| crystal | space group | case | theory | remark | result | measured |
|---|---|---|---|---|---|---|
| S2SeSn2Te | No. 6 | - | SevenNet-l3i5 (machine-learned potential) | doubtful: it relaxed to a cell whose proportions differ from the given one's by over 8% | Voigt–Reuss–Hill shear modulus 6.02 GPa; VRH-averaged elastic modulus E 16.16 GPa; highest Γ-point phonon frequency of the simulation cell 286.5 cm-1 | - |
| Cr3Si-type triniobium aluminide | - | - | DFT (PBEsol) | - | atomic volume 17 Å^3/atom | - |
| CeCuSn | P63/mmc | - | DFT (PBEsol) | - | largest local spin magnetic moment μ_spin 0.747 Bohr magnetons | - |
| Mo4NbTaTi2 | No. 11 | superlattice period 2 + 2 | DFT (PBE) | - | atomic volume 16 Å^3/atom | - |
| MgZnCd2O4 | Cm | 1 + 1 superlattice | revPBE+D3(BJ) | - | calculated VBM–CBM gap 0.6 eV | - |
| In2SeS | - | sheet, two layers, turned 180°, Se over In | PBE+D3(BJ) | doubtful | electron affinity (EA) 4.8 eV | - |
| HfZrTi2Nb2N6 | P3m1 | 2 + 2 superlattice | AM05 | - | density of states within about 0.4 eV of the Fermi energy 0.385 states/eV per atom | - |
| cesium peroxide | No. 71 | - | DFT (PBEsol) | - | conduction-band effective mass 0.56 m₀ | - |
| MoSe4W | No. 187 | - | MACE-MPA-0+D3(BJ) (machine-learned potential) | - | atomic volume 20 Å^3/atom | - |
| As4Ga3In | No. 25 | - | HSE06@PBE | - | calculated VBM–CBM gap 0.9 eV | In0.25Ga0.75As (alloy, F-43m): band gap = 1.18 eV (film, strained on GaAs, optical measurement) |
| Se4TaW | No. 187 | - | DFT-LDA | - | density of states within about 0.4 eV of the Fermi energy 0.370 states/eV per atom | - |
| disodium oxide | No. 225 | - | PBE+D3 | - | formation energy -1.3 eV per atom | formation enthalpy = -99.4 kcal/mol (anti-fluorite, 298 K) |
| SrCaH4 | P4/mmm | 1 + 1 superlattice | DFT (PBE) | doubtful: the gap is so narrow that the bands may be inverted | direction-averaged hole mass m_h (harmonic mean) 0.307 m₀ | - |
| PtSSe | - | 2D sheet, 2L, parallel, top-layer Se over bottom-layer S | PBE+D3(BJ) | - | binding energy per unit area between the two layers 0.285 J/m2 | - |
| CoNiPd | No. 156 | - | EAM (force field) | - | Voigt–Reuss–Hill shear modulus 55.82 GPa; VRH-averaged elastic modulus E 150.0 GPa; elastic stiffness constant C11 254.7 GPa; elastic stiffness constant C12 122.7 GPa; elastic stiffness constant C13 104.6 GPa; elastic stiffness constant C33 268.8 GPa | - |
| Co3Mo2Pt3 | No. 115 | - | EAM (force field) | - | bulk modulus K 209 GPa | - |
| copper iodide | - | 2D sheet, parallel-stacked bilayer, I on top of I | PBEsol+D3(BJ)+SOC | - | electron affinity (EA) 2.9 eV | - |
| SSeW | - | 2D sheet, 2L, parallel, top-layer S over bottom-layer Se | PBE+D3(BJ) | - | calculated VBM–CBM gap 1.1 eV | - |
| cubic perovskite cesium lead trifluoride | - | - | DFT (PBEsol) | - | formation energy -2.5 eV per atom | - |
| Cd4CsK3Sb4 | No. 10 | - | PET-MAD-S 1.6+D3(BJ) (machine-learned potential) | - | Voigt–Reuss–Hill shear modulus 18.34 GPa; VRH-averaged elastic modulus E 44.20 GPa; highest Γ-point phonon frequency of the simulation cell 169.3 cm-1 | - |
| GeSe2Sn | No. 8 | - | DFT (PBE) | - | atomic volume 26 Å^3/atom | - |
| α-iron | - | - | SevenNet-0 (machine-learned potential) | - | atomic volume 12 Å^3/atom | volume = 11.76 Å³/atom (298 K, diffraction) |
| BiCl2O2Y | No. 99 | superlattice period 1 + 1 | DFT-LDA | doubtful | direction-averaged hole mass m_h (harmonic mean) 0.661 m₀ | - |
| cobalt dioxide | - | 2D sheet, bilayer, 0° twist, O over deeper-lying O | r2SCAN+rVV10 | - | E_vac − E_F 8.1 eV | - |
| InGaSb2 | P3m1 | 3 + 3 superlattice | DFT (PBEsol) | - | atomic volume 32 Å^3/atom | - |
| Ca2SeTe | No. 123 | superlattice period 1 + 1 | DFT (PBEsol) | doubtful | conduction-band effective mass 0.34 m₀ | - |
| CoMoTa2 | No. 225 | - | revPBE | - | magnetic moment per atom 0.2 Bohr magnetons per atom | - |
| Al4P2AsSb | Cm | - | GFN1-xTB (tight binding) | - | atomic volume 22 Å^3/atom | - |
| Al2As2GaN2Sb | No. 156 | superlattice period 2 + 2 | MACE-MPA-0 (machine-learned potential) | - | atomic volume 19 Å^3/atom | - |
| Ba2AgAuBi2 | P-3m1 | 2 + 2 superlattice | DFT (PBE) | - | bulk modulus K 36 GPa | - |
| AgCuPdSn | Pm | - | r2SCAN meta-GGA | doubtful: it includes the strain energy of another functional's geometry | formation energy -0.1 eV per atom | - |
| CsSe3Ta | No. 186 | - | DFT (PBE) | doubtful: it includes the strain energy of another functional's geometry | formation energy -1.0 eV per atom | - |